Calculated properties

TiSi (Cmmm), +1% uniaxial strain along [001] / DFT (PBEsol) / density of states within about 0.2 eV of the Fermi level 0.534 states/eV per atom / mean Fermi velocity 4.372 10⁵ m/s / energy relative to the unstrained cell 0.756 meV/atom / uniaxial stress, positive in tension 1.779 GPa
Pt<sub>2</sub>Nb<sub>3</sub> (P6<sub>3</sub>/mmc) / vdW-DF-C09 / density of states within about 0.2 eV of the Fermi level 0.913 states/eV per atom
Co<sub>5</sub>Ir (P-62m) / DFT-LDA / density of states within about 0.2 eV of the Fermi level 1.451 states/eV per atom / spin polarisation near the Fermi level 14.92 % / largest spin moment on one atom 1.448 μB
Cd<sub>2</sub>BaLi<sub>2</sub>Ge<sub>2</sub> (R-3m), -1% uniaxial strain along [1-100] / AM05 / density of states within about 0.2 eV of the Fermi level 0.258 states/eV per atom
NpAu2Ge2 (I4/mmm) / PBEsol+SOC (remark: not the ground state) / density of states within about 0.2 eV of the Fermi level 1.537 states/eV per atom / largest spin moment on one atom 3.495 μB / largest orbital moment on one atom, in size 3.795 μB
SbS (F-43m) / HSE06+D3(BJ) / density of states within about 0.2 eV of the Fermi level 0.605 states/eV per atom / mean Fermi velocity 7.315 10⁵ m/s
Al4W5 (I4/mmm) / DFT (PBEsol) / density of states within about 0.2 eV of the Fermi level 0.615 states/eV per atom
AlTi<sub>2</sub>C MAX phase, +3% biaxial strain in the (10-10) plane / optPBE-vdW / density of states within about 0.2 eV of the Fermi level 0.375 states/eV per atom / energy relative to the unstrained cell 23.26 meV/atom / mean in-plane stress, positive in tension 8.323 GPa
PtCo<sub>3</sub>Pd<sub>3</sub>Mn (P4mm) / DFT (PBEsol) / density of states within about 0.2 eV of the Fermi level 0.941 states/eV per atom / spin polarisation near the Fermi level -48.42 % / largest spin moment on one atom 3.511 μB
In<sub>4</sub>RhIr (P4/mmm) / SCAN / density of states within about 0.2 eV of the Fermi level 0.491 states/eV per atom
GaB4P5 (R3m), -1.5% biaxial strain in the (0001) plane, other dimensions held / DFT (PBEsol) / density of states within about 0.2 eV of the Fermi level 0.121 states/eV per atom / energy relative to the unstrained cell 6.583 meV/atom / mean in-plane stress, positive in tension -5.592 GPa
Sn<sub>4</sub>AuNi<sub>2</sub> (R-3m) / optPBE-vdW / density of states within about 0.2 eV of the Fermi level 0.404 states/eV per atom
Pb<sub>2</sub>NiBa (Cmcm), +0.5% uniaxial strain along [100] / DFT (PBEsol) / density of states within about 0.2 eV of the Fermi level 0.684 states/eV per atom / energy relative to the unstrained cell 0.120 meV/atom / uniaxial stress, positive in tension 0.271 GPa
Cu<sub>2</sub>Ni<sub>7</sub> (P-31m), at 8 GPa / DFT (PBEsol) / density of states within about 0.2 eV of the Fermi level 1.443 states/eV per atom / spin polarisation near the Fermi level -72.81 % / largest spin moment on one atom 0.543 μB
Ti6MoCu (Pmmm) / r2SCAN+SOC / density of states within about 0.2 eV of the Fermi level 1.242 states/eV per atom
CoNbSi (P-62m) / DFT (PBEsol) / density of states within about 0.2 eV of the Fermi level 0.494 states/eV per atom
GaZr<sub>3</sub>N (Cmcm) / OFR2 / density of states within about 0.2 eV of the Fermi level 0.574 states/eV per atom
GaNiTi<sub>4</sub>N<sub>2</sub> (P-6m2), -0.5% uniaxial strain along [1-100] / DFT (PBEsol) / density of states within about 0.2 eV of the Fermi level 0.706 states/eV per atom / energy relative to the unstrained cell 0.277 meV/atom / uniaxial stress, positive in tension -1.258 GPa
Cd2SeTe (P4/nmm) / hybrid DFT (HSE06) / density of states within about 0.2 eV of the Fermi level 0.129 states/eV per atom
Fe2MnPd (Fm-3m), at 5 GPa / hybrid DFT (HSE06) / density of states within about 0.2 eV of the Fermi level 0.480 states/eV per atom / spin polarisation near the Fermi level -52.52 % / largest spin moment on one atom 3.740 μB
HfNbF6 (Fm-3m), +1% biaxial strain in the (111) plane, other dimensions held / DFT (r2SCAN) / density of states within about 0.2 eV of the Fermi level 1.394 states/eV per atom / energy relative to the unstrained cell 1.561 meV/atom / mean in-plane stress, positive in tension 1.773 GPa
Sn<sub>2</sub>Ti<sub>3</sub>Zr<sub>3</sub>Si (P-62m) / HISS+SOC / density of states within about 0.2 eV of the Fermi level 0.247 states/eV per atom
TiPt3 (Pmmn), on the lattice of TiAu3 / DFT (r2SCAN) (remark: doubtful: the average over energy may be far from the value at the Fermi level itself, and can even change the other way) / density of states within about 0.2 eV of the Fermi level 0.509 states/eV per atom
AuFe (Pm-3m) / rSCAN (remark: not the ground state) / density of states within about 0.2 eV of the Fermi level 1.393 states/eV per atom / spin polarisation near the Fermi level -82.11 % / largest spin moment on one atom 3.188 μB [experiment: AuFe (P4/mmm): ordered moment 2.5 μB (film, for Fe)]
chromium monosilicide (P2<sub>1</sub>/c) / DFT (PBEsol) / density of states within about 0.2 eV of the Fermi level 0.697 states/eV per atom
GaInZr4C2 (R-3m) / DFT (r2SCAN) / density of states within about 0.2 eV of the Fermi level 0.295 states/eV per atom
Sn<sub>4</sub>AgAu<sub>2</sub> (R-3m) / rMS-RPBEl / density of states within about 0.2 eV of the Fermi level 0.396 states/eV per atom
Mo<sub>2</sub>TaS<sub>3</sub>Se<sub>3</sub> (Cm), +1.5% biaxial strain in the (001) plane, other dimensions held / r2SCAN+D3(BJ) / density of states within about 0.2 eV of the Fermi level 0.310 states/eV per atom / energy relative to the unstrained cell 3.280 meV/atom / mean in-plane stress, positive in tension 1.910 GPa
NiIr<sub>5</sub>Ge<sub>4</sub> (Pm), on the lattice of Co5NiGe4 / BEEF-vdW / density of states within about 0.2 eV of the Fermi level 0.619 states/eV per atom
NiPt (Pmmn), +2% uniaxial strain along [001] / optPBE-vdW / density of states within about 0.2 eV of the Fermi level 1.606 states/eV per atom / mean Fermi velocity 2.393 10⁵ m/s / spin polarisation near the Fermi level -61.20 % / largest spin moment on one atom 0.755 μB / magnetocrystalline anisotropy (positive for an easy axis) 0.652 meV/atom / magnetocrystalline anisotropy per volume (positive for an easy axis) 7.598 MJ/m³ [experiment: unstrained Ni0.5Pt0.5 (alloy, Fm-3m): ordered moment 0.28 μB (for Ni, magnetic diffuse neutron scattering)]
ZnMnSrAs (P4/nmm), on the lattice of SrMnZnP / HISS (remark: doubtful: a control may not isolate what it is meant to, or may not be quite as described) / density of states within about 0.2 eV of the Fermi level 0.353 states/eV per atom / spin polarisation near the Fermi level -30.28 % / largest spin moment on one atom 4.395 μB
Ag5NiSn2 (R3m) / DFT-LDA / density of states within about 0.2 eV of the Fermi level 0.366 states/eV per atom